Computed values

crystal & symmetry & system & functional & remark & result & observed \\
\hline
Ni$_2$SbO$_5$ & I4$_1$/amd & - & PBE+U & - & volume 13 Å³/atom & - \\
BiScN$_2$ (bismuth scandium nitride) & C2/m & - & DFT-PBE & - & volume 14 Å³/atom & - \\
SrPd2PAs & P4mm & - & DFT-PBE & - & volume 20 Å³/atom & - \\
AuAlZr$_2$O$_6$ (gold aluminum zirconium oxide) & Pmm2 & P = 5 GPa & HSE06@PBE & - & theoretical energy band gap 2.0 eV & - \\
NaGdS$_2$ (sodium gadolinium sulfide) & R$\bar{3}$m & - & DFT-PBE & - & magnetic moment 1.8 Bohr magnetons per atom & saturation moment per atom = 1.8 μB (powder, 0.5 K, SQUID magnetometry) \\
Ta$_8$C$_5$ (tantalum carbide) & R$\bar{3}$m & - & SevenNet-l3i5 (machine-learned potential) & - & c$_{44}$ 82.00 GPa & - \\
Cu$_2$InGaS$_4$ (copper indium gallium sulfide) & I$\bar{4}$ & biaxial ε$_∥$ = -1%, (001) plane & DFT-PBE & - & (001) out-of-plane strain 1.201 % & - \\
PbSi$_3$C$_2$Ge$_2$ & Cmm2 & uniaxial ε_[001] = -3%, ε$_⊥$ = 0 & r2SCAN+rVV10 & - & density of states N(E) averaged over approximately E$_F$ ± 0.2 eV 0.243 states/eV per atom & - \\
InGaAl₂Se₆ & #8 & - & MS2 & doubtful & direction-averaged hole mass m$_h$ (harmonic mean) 0.709 mₑ & - \\
CuSbF$_4$ & Cmmm & P = 8 GPa & DFT-r2SCAN & doubtful & density of states N(E) averaged over approximately E$_F$ ± 0.2 eV 0.481 states/eV per atom & - \\
Ba$_3$SrTa$_2$O$_9$ (barium strontium tantalum oxide) & P$\bar{3}$m1 & biaxial ε$_∥$ = -3%, (0001) plane & DFT (LDA) & - & volume 15 Å³/atom & unstrained Ba3SrTa2O9 (P63/mmc): volume = 16.34 Å³/atom (diffraction) \\
BaSrTi2O6 & R3m & +2% biaxial strain in the (0001) plane, other dimensions held & HSEsol & - & theoretical energy band gap 3.7 eV & BaSrTi2O6 (alloy, Pm-3m): band gap = 3.46 eV (film, optical absorption edge) \\
MgZn$_3$O$_4$ (magnesium zinc oxide) & Amm2 & biaxial ε$_∥$ = -3.6%, (010) plane & DFT-PBEsol & - & theoretical E$_g$^dir 1.162 eV & MgZn3O4 (alloy, P63mc): band gap = 3.83 eV (film, optical absorption) \\
Ag$_2$SiO$_3$ & P2$_1$/m & at the lattice parameters of Ag$_2$CO$_3$ & PBE+D3(BJ) & doubtful: so small a gap may close between the k-points & theoretical energy band gap 0.0 eV & - \\
TaO$_2$F & P4/mmm & - & GW (G0W0 from PBE) & - & theoretical E$_g$^dir 4.074 eV & TaO2F (perovskite-type with empty A site, Pm-3m): band gap = 4.1 eV (powder, diffuse reflectance) \\
In$_2$O$_3$ (indium oxide) & Pbcn & +6.75% [010]/[100] shear strain & DFT-PBE & doubtful & direction-averaged hole mass m$_h$ (harmonic mean) 2.765 mₑ & - \\
TiMo2Si6 & C222 & - & DFT-PBEsol & - & crystallographic density D$_x$ 5.623 g/cm^3; average distance from each atom to its closest neighbor 2.513 Å; unit cell dimension a 4.658 Å; b-axis length 8.025 Å; cell length c 6.450 Å; average of the 10 shortest interatomic distances from the Mo site 2.629 Å & - \\
L12 Fe3Pt & Pm-3m & - & EAM (force field) & - & volume 12 Å³/atom & volume = 14.49 Å³/atom (diffraction) \\
Ge$_3$Si & R$\bar{3}$m & biaxial ε$_∥$ = +0.5%, (0001) plane & DFT-PBE & - & strain-induced change in total energy 0.629 meV per atom; average of the two in-plane principal stresses (tension taken as positive) 0.840 GPa & - \\
Zr-Mn-Sn compound ZrMnSn$_2$ & Pmm2 & magnetic ordering: ferromagnetic & DFT-PBEsol & - & E$_f$ -0.1 eV atom⁻¹ & - \\
Ti$_2$TaC$_2$N & I4mm & - & PET-OMat-S (machine-learned potential) & - & G$_{VRH}$ 175.0 GPa; isotropic Young's modulus in the Voigt–Reuss–Hill (VRH) scheme 431.7 GPa; c$_{11}$ 500.1 GPa; c$_{12}$ 187.3 GPa; c$_{13}$ 127.8 GPa; c$_{33}$ 540.4 GPa & - \\
SnPtS$_2$Se$_2$ & P3m1 & - & HSE06@PBE & - & theoretical energy band gap 0.7 eV & - \\
SnSiSe4 & C2 & +1% biaxial strain in the (001) plane, other dimensions held & DFT-PBEsol & - & average distance from each atom to its closest neighbor 2.357 Å; distance from silicon to the closest atom in its first coordination shell 2.271 Å; maximum first-shell Si–neighbour separation r$_{max}$ 2.303 Å & - \\
Ag-Cu-Sn compound Ag$_2$CuSn & Pmm2 & - & PET-OMat-S (machine-learned potential) & - & K$_0$ 81 GPa & - \\
AgLiClBr & P3m1 & - & PET-OMat-S (machine-learned potential) & - & K$_0$ 24 GPa & - \\
Ag-In compound Ag$_2$In & P6$_3$/mmc & - & DFT-PBE & - & crystallographic density D$_x$ 9.244 g/cm^3; average distance from each atom to its closest neighbor 2.839 Å; unit cell dimension a 4.839 Å; cell length c 5.857 Å; average distance from the Ag site to its first coordination shell 3.075 Å & - \\
alpha-Ge & - & - & MS2 & - & volume 23 Å³/atom & volume = 22.63 Å³/atom (298 K, diffraction) \\
Fe3Zn & Pm-3m & - & DFT (LDA) & - & K$_0$ 204 GPa & - \\
Fe$_4$O$_3$F$_5$ & Amm2 & uniaxial ε_[010] = -2.25%, ε$_⊥$ = 0 & DFT-PBEsol & doubtful & density of states N(E) averaged over approximately E$_F$ ± 0.4 eV 0.392 states/eV per atom; electron spin polarization in an energy window around E$_F$ -7.34 % & - \\
AuGa3 & Fm-3m & - & DFT-PBE & - & E$_f$ -0.1 eV atom⁻¹ & - \\
InGaPAs & P-4m2 & - & LAK & - & volume 25 Å³/atom & - \\
Mg$_3$Sc$_2$N$_4$ (magnesium scandium nitride) & C2/c & - & PET-OMat-S (machine-learned potential) & - & volume 13 Å³/atom & - \\